First-principles data

DFT (PBE) run on TiIrO₄ in Cmmm, No. 65, neutral interstitial H, 24-atom cell, chemical potentials of the pure elements (remark: doubtful: it includes the strain energy of another functional's geometry) finished: energy of formation = -0.25 eV
DFT (PBE) run on Ti₃Cr₂N₅ in C2/m, No. 12 finished: enthalpy of formation = -1.32 eV/atom
DFT (PBE) run on YVSi₂(010) surface in Pmc2₁, No. 26, 10.8 Å thin film finished: surface formation energy = 1.37 J/m^2
DFT (PBE) run on ordered Hg₀.₅Zn₀.₅Se₀.₅Te₀.₂₅S₀.₂₅ in R3m, No. 160 finished: average volume per atom = 27.7 Å³ per atom
SevenNet-0 (machine-learned potential) run on CsBSe₃ in P2₁/c, No. 14 finished: average volume per atom = 31.2 Å³ per atom; vs lab value: volume = 28.56 Å³/atom (diffraction)
DFT (PBEsol) run on NbW₂MoSi₈ in Cmmm, No. 65 finished: θ_D from the mean sound velocity = 631.2 K
DFT (PBEsol) run on ordered Ga₀.₅Al₀.₅Sb in P4̄m2, No. 115, Bi-for-Sb substitution, substitution level 1/16 finished: lattice constant a = 4.344 angstrom, c-axis length = 6.142 angstrom, average distance from the dopant site to its 4 nearest neighbors = 2.716 angstrom, relative change in volume per atom = 0.594 %
optB88-vdW run on WC-type NbN (remark: doubtful: it includes the strain energy of another functional's geometry) finished: enthalpy of formation = -1.42 eV/atom; vs lab value: NbN (phase not stated): formation enthalpy = -236.4 kJ/mol (298.15 K)
GFN1-xTB (tight binding) run on SnSi₅Ge₆ in Cm, No. 8 finished: hole effective mass m_h* harmonically averaged over directions = 0.163 m0
DFT (PBEsol) run on ZrHf₅C₆ in C2/m, No. 12 finished: enthalpy of formation = -1.05 eV/atom
DFT-LDA run on MoGeSi(110) surface in I4mm, No. 107, 4.6 Å thin film finished: average DOS within approximately ±0.2 eV of the Fermi level = 0.727 states/eV per atom
r2SCAN meta-GGA run on ThIr2 in Fd-3m, Ta substituting for Th, 1 in 8 finished: lattice constant a = 7.634 angstrom, average distance from the dopant site to its 16 nearest neighbors = 3.121 angstrom, relative change in volume per atom = -1.569 %
r2SCAN meta-GGA run on SnPt₃S₂Se₆ in P3m1, No. 156, Sb-for-Se substitution (site 6 of 6), substitution level 1/24 finished: average DOS within approximately ±0.4 eV of the Fermi level = 0.161 states/eV per atom
GFN1-xTB (tight binding) run on NbWS2Se2 in P-6m2, neutral Se vacancy, 24-atom cell finished: average DOS within approximately ±0.4 eV of the Fermi level = 0.474 states/eV per atom
PBE0@PBE run on GaAlO3 in R-3, (11-20) surface, 7.4 Å film finished: calculated lowest direct band-gap energy E_dir = 4.688 eV; vs lab value: GaAlO3 (alloy, R-3c): band gap = 6.45 eV (film, XPS energy-loss onset)
r2SCAN meta-GGA run on hcp Zn, substitutional Ga atom, substitution level 1/36 finished: lattice constant a = 2.585 angstrom, c-axis length = 5.122 angstrom, average distance from the dopant site to its 12 nearest neighbors = 2.817 angstrom
DFT-LDA run on Mg₃FCl₅ in P3m1, No. 156, neutral F vacancy defect, 36 atoms per supercell finished: calculated width of the largest electronic gap close to E_F = 3.570 eV, calculated ε(lowest unoccupied) − ε(highest occupied) = 0.000 eV
DFT (PBEsol) run on scheelite-type PbWO₄(001) surface in I4₁/a, No. 88, 6.0 Å thin film finished: valence band maximum below the vacuum level = 6.11 eV
DFT (PBEsol) run on ordered Ge₀.₅Si₀.₅O₂(010) surface in P2₁/c, No. 14, 4.4 Å thin film (remark: doubtful: it includes the strain energy of another functional's geometry) finished: surface formation energy = 1.16 J/m^2
DFT (PBEsol) run on TaNbCN in R3m, No. 160, neutral N vacancy defect, 28 atoms per supercell finished: average DOS within approximately ±0.4 eV of the Fermi level = 0.322 states/eV per atom
DFT (PBEsol) run on NbVN₂ in P3m1, No. 156 finished: average DOS within approximately ±0.2 eV of the Fermi level = 0.534 states/eV per atom, average electron speed at the Fermi level = 2.717 10⁵ m/s
optB86b-vdW run on BNbO4 in I41/amd, neutral O vacancy, 36-atom cell, from the pure elements (remark: doubtful: it includes the strain energy of another functional's geometry) finished: energy of formation = 5.18 eV
DFT-LDA run on Bi₃SbSe₃Te₃ in P1, No. 1, Sn-for-Bi substitution (site 1 of 3), substitution level 1/9 finished: calculated ε(lowest unoccupied) − ε(highest occupied) = 0.000 eV
DFT (PBE) run on ordered GaP₀.₂₅As₀.₇₅ in R3m, No. 160 finished: average volume per atom = 23.0 Å³ per atom